Computed values

## chalcopyrite MgP2Si (I-42d, No. 122)
r2SCAN+SOC results
volume: 20.9 Å³ per atom
experiment: volume 20.65 Å³/atom (diffraction)

## Al2CuNiRh (P3m1, No. 156), under 3 GPa
PET-OMat-S (machine-learned potential) results
volume: 13.9 Å³ per atom

## Cd2SSnTe2 (C2/m, No. 12)
PBEsol results
volume: 25.9 Å³ per atom

## ordered Rb0.25Li0.75AlH (Pm, No. 6)
PBEsol results
volume: 19.7 Å³ per atom

## AlMoNiTa (F-43m, No. 216), uniaxially strained by +1.5% along [001]
vdW-DF-C09 results
volume: 14.6 Å³ per atom

## Fe6SiN2 (P-31m), at 15 GPa
SOGGA results
volume: 9.7 Å³ per atom

## CoW3 (Fm-3m, No. 225)
PET-OMat-S (machine-learned potential) results
volume: 15.0 Å³ per atom

## GaInO3 (Cmc21, No. 36)
r2SCAN+D3(BJ) results
volume: 12.3 Å³ per atom
experiment: GaInO3 (P63/mmc): volume 11.42 Å³/atom (diffraction)

## ordered PbS0.2Se0.8 (C2/m, No. 12), (001)-plane biaxial strain: +1%
r2SCAN results
volume: 29.3 Å³ per atom

## Hf2O5Ti (Cmc21, No. 36)
HSE06 results
volume: 13.7 Å³ per atom

## La3Cu3Bi4 (I-43d)
MACE-MPA-0 (machine-learned potential) results
volume: 25.9 Å³ per atom

## Mo2NbW5 (P42/mmc, No. 131)
r2SCAN results
volume: 16.1 Å³ per atom